Fe2CoPd5 in P4/mmm; DFT-PBEsol; magnetic moment: 1.24 μ_B/atom
RbCaScN2 in P-4m2; DFT-PBE; E_f: -0.60 eV atom⁻¹
GaBP2 in R3m; DFT-PBE; atomic volume: 16.1 Å^3/atom
CsRbFCl in P4mm, #99, ε_[110] = +0.5%, uniaxial; DFT-PBE; strain-induced change in total energy: 0.041 meV/atom; uniaxial normal stress (compression negative): 0.132 GPa
Ge2BiAsTe5 in P3m1, #156; rev-vdW-DF2; mass per unit volume: 6.731 g/cc; ⟨d_NN⟩: 2.973 Å; cell length a: 4.240 Å; c lattice constant: 16.91 Å; mean distance between the bismuth site and the 6 closest atoms: 3.155 Å
YAlPb in Cmcm; vdW-DF-C09 (remark: doubtful: it includes the strain energy of another functional's geometry); E_f: -0.39 eV atom⁻¹
Al2CO in P-6m2, #187; HSEsol; computed smallest valence-to-conduction band gap at the same k-point: 2.765 eV
ZnGeN2 in P-6m2, #187; rev-vdW-DF2; cell length a: 3.298 Å; c lattice constant: 5.553 Å; mass per unit volume: 5.271 g/cc; ⟨d_NN⟩: 1.904 Å
A15 V3Ga in Pm-3n, #223; SCAN (remark: doubtful: it includes the strain energy of another functional's geometry); ΔE (vs. P63/mmc phase): -82.51 meV/atom
Pb3Ti2SnO9 in P4mm; DFT-PBE; hole eff. mass (directional harmonic avg.): 0.585 m_0
In2TeS in R-3m, #166; DFT-PBEsol; DOS within ~0.2 eV of E_F: 0.481 states/eV per atom; mean Fermi speed: 7.439 10⁵ m/s
C15 CaAl2 in Fd-3m, #227, +3% biaxial strain parallel to (001), zero out-of-plane strain; DFT-PBEsol; computed band-gap energy: 0.00 eV
Pt2SSe3 in P3m1, #156; TPSS; DOS within ~0.2 eV of E_F: 0.196 states/eV per atom
Ag4VOsO6 in C2; DFT (r2SCAN); magnetic moment: 0.35 μ_B/atom
HfSSe, sheet; DFT-PBEsol; ⟨d_NN⟩: 2.563 Å; thickness between the outermost atoms: 3.241 Å; cell length a: 3.650 Å; lattice parameter b: 18.93 Å; mean distance between the hafnium site and the 6 closest atoms: 2.591 Å
Hf2Ta3NbC6 in Cm, #8; DFT-PBE; mean distance between the niobium site and the 6 closest atoms: 2.275 Å
Cs2FeCdGe6N6 in Fm-3m; DFT-PBE; effective mass of electrons: 0.61 m_0
Ta3VS10 in P4mm, #99; DFT-PBE; computed band-gap energy: 0.00 eV
fct FePt; LDA (VWN); magnetic moment: 1.57 μ_B/atom; vs experiment: net moment = 1.7 μB/atom
Tl2As2SnS6 in P-3; DFT-PBEsol; E_f: -0.31 eV atom⁻¹
LiAc4HgGe2 in R-3m, #166, +3% strain along [0001], no Poisson relaxation; PET-MAD-S 1.6 (machine-learned potential); strain-induced change in total energy: 5.286 meV/atom; uniaxial normal stress (compression negative): 1.664 GPa
SnSiC2 in P-4m2, -1.5% biaxial strain in the (110) plane; PBE+D3 (remark: doubtful); atomic volume: 12.8 Å^3/atom
Pb2Ag2CTe in P-6m2, #187; DFT-PBEsol; DOS within ~0.2 eV of E_F: 0.293 states/eV per atom
TiCoGe in P-62m, #189; DFT-PBEsol; cell length a: 6.088 Å; c lattice constant: 3.719 Å; mass per unit volume: 7.488 g/cc; ⟨d_NN⟩: 2.438 Å; vs experiment: a = 6.222, c = 3.727 Å (Fe2P type, hexagonal, X-ray diffraction)